DFT results

As measured, unstrained CsCl (Pm-3m) has a band gap of 8.3 eV.
Task: estimate the rSCAN result for rock-salt CsCl (using the CsBr cell parameters).
Answer: calculated smallest direct gap 5.123 eV